First-principles data

formula & space group & system & functional & remark & maximum zone-center phonon frequency (no LO-TO splitting) [cm⁻¹] & lab value \\
\hline
Ru2ZrN3 & I4/mmm & - & PET-OMat-S (machine-learned potential) & without LO-TO splitting & 547 & - \\
In2GaAs3 & I-4m2 & under biaxial strain of +2.4% in the (001) plane & PBE+D4 & without LO-TO splitting & 246 & - \\
Hg2SeTe & P-4m2 & - & PBE+D4 & without LO-TO splitting & 149 & - \\
CuAu-ordered Ga2AsSb & P-4m2 & - & TPSS & without LO-TO splitting & 224 & - \\
hcp Mg & - & uniaxial strain ε = +2.25% along [11-20] & GGA-PBEsol & without LO-TO splitting & 256 & unstrained Mg (hcp, P63/mmc): highest zone-centre phonon 7.23 THz (290 K, Γ3+ mode, from force-constant fit to measured phonon data) \\
Ba2SrSeO6 & R-3 & same cell size and shape as Ba2SrTeO6 & GGA-PBEsol & without LO-TO splitting & 648 & - \\
TiSiO4 & Cmmm & - & MACE-MPA-0 (machine-learned potential) & without LO-TO splitting & 833 & - \\
K4GaTaCl12 & R-3m & - & PET-MAD-S 1.6 (machine-learned potential) & without LO-TO splitting & 373 & - \\
TlInSSe & R3m & - & GGA-PBEsol & without LO-TO splitting & 225 & - \\
MgScSe2I & I-4m2 & under 4.5 GPa & LDA & without LO-TO splitting & 349 & - \\
Eu2SrIrO6 & Fm-3m & - & MACE-MPA-0 (machine-learned potential) & without LO-TO splitting & 783 & - \\
NiCuAl4 & P4/mmm & - & MACE-MPA-0 (machine-learned potential) & without LO-TO splitting & 361 & - \\
In3Ag5O4 & C2/m & - & MACE-MPA-0 (machine-learned potential) & without LO-TO splitting & 445 & - \\
SiI4 & P-43m & - & LDA & without LO-TO splitting & 382 & - \\
Sn2SrCaZr4O12 & I4/mmm & - & MACE-MPA-0 (machine-learned potential) & without LO-TO splitting & 781 & - \\
TaTiSi2 & Cmmm & under biaxial strain of +0.8% in the (010) plane & PET-OMAD-S (machine-learned potential) & without LO-TO splitting & 373 & - \\
ZrTa2Nb2N5 & R3m & - & PET-OMat-S (machine-learned potential) & without LO-TO splitting & 525 & - \\
alpha-MgCl2 & - & - & MACE-MPA-0+D3(BJ) (machine-learned potential) & without LO-TO splitting & 325 & - \\
1T-TaSe2 & P-3m1 & -0.75% biaxial strain in the (0001) plane & rev-vdW-DF2 & without LO-TO splitting & 262 & - \\
BN & Fmm2 & -1% uniaxial strain along [010] & LDA & without LO-TO splitting & 1380 & unstrained BN (hexagonal layered (h-BN), P63/mmc): highest zone-centre phonon 1365 cm⁻¹ (powder, Raman spectroscopy) \\
gamma-CuI & F-43m & under biaxial strain of -2.25% in the (111) plane & GGA-PBEsol & without LO-TO splitting & 156 & unstrained CuI (F-43m): highest zone-centre phonon 133 cm⁻¹ (single crystal, 80 K, Raman) \\
TiSnTe4 & P2/m & - & optB88-vdW & without LO-TO splitting & 220 & - \\
Na4SrS2F2 & P4/mmm & - & PBE+D3(BJ) & without LO-TO splitting & 320 & - \\
VPtNi & Pmmm & - & MACE-MPA-0 (machine-learned potential) & without LO-TO splitting & 241 & - \\
Y5Bi3 & P63/mcm & - & PET-OMAD-S (machine-learned potential) & without LO-TO splitting & 204 & - \\
HgZnSeTe & P3m1 & - & PET-OMAD-S+D3(BJ) (machine-learned potential) & without LO-TO splitting & 186 & - \\
half-Heusler TiNiSi & - & under biaxial strain of -3.6% in the (110) plane & LDA & without LO-TO splitting & 410 & - \\
SnSi3 & Fmm2 & - & LDA & without LO-TO splitting & 486 & - \\
B2 TiOs & Pm-3m & - & PET-OMat-S (machine-learned potential) & without LO-TO splitting & 220 & - \\
TaSnTe4 & - & 2D sheet & GGA-PBE & without LO-TO splitting & 169 & - \\
SrMg2CO & P3m1 & - & PBE+D3 & without LO-TO splitting & 497 & - \\
La2Si2O7 & Fd-3m & uniaxial strain ε = -1.6% along [001] & GGA-PBE & without LO-TO splitting & 653 & - \\